Ni2ZrSnO6 (space group #146)
functional: HSE06
sizes of the largest moments within atomic spheres (Ni): 1.70 μB

NaRa2IrO6 (space group #225)
functional: HSE06
sizes of the largest moments within atomic spheres (Ir): 0.82 μB
sizes of the largest moments within atomic spheres (O): 0.10 μB

Ag4Mn3O8 (space group #155)
functional: HSE06
sizes of the largest moments within atomic spheres (Mn): 2.66 μB

Ba3OsN3 (space group P63/m)
functional: HSE06
sizes of the largest moments within atomic spheres (Os): 0.56 μB
sizes of the largest moments within atomic spheres (N): 0.17 μB

monoclinic chromium(III) iodide
functional: HSE06
sizes of the largest moments within atomic spheres (Cr): 3.18 μB
measured: CrI3 (R-3): ordered moment 3 μB (for Cr, 4 K, neutron powder diffraction)

ZnNi4O5 (space group Immm)
functional: HSE06
sizes of the largest moments within atomic spheres (Ni): 1.69 μB

RbNaFe2Br8 (space group #12)
functional: HSE06
sizes of the largest moments within atomic spheres (Fe): 3.93 μB
sizes of the largest moments within atomic spheres (Br): 0.14 μB

SrMnSeO6 (space group P312)
functional: HSE06
sizes of the largest moments within atomic spheres (Mn): 2.60 μB

Ni5(SeO3)4Cl2 (space group #2)
functional: HSE06
sizes of the largest moments within atomic spheres (Ni): 1.71 μB

K3Li2ZnF8 (space group #12)
functional: HSE06
sizes of the largest moments within atomic spheres (F): 0.47 μB

AgFe(SeO4)2 (space group #12)
functional: HSE06
sizes of the largest moments within atomic spheres (Fe): 4.06 μB

Na2VF6 (space group #12)
functional: HSE06
sizes of the largest moments within atomic spheres (V): 0.79 μB

Ni(PF6)2 (space group #2)
functional: HSE06
sizes of the largest moments within atomic spheres (Ni): 1.78 μB

Ni4B2S6O25 (space group P-3)
functional: HSE06
sizes of the largest moments within atomic spheres (Ni): 1.75 μB

YbNb3O6 (space group #182)
functional: HSE06
sizes of the largest moments within atomic spheres (Yb): 0.95 μB

CuV2Te2O10 (space group P-1)
functional: HSE06
sizes of the largest moments within atomic spheres (Cu): 0.77 μB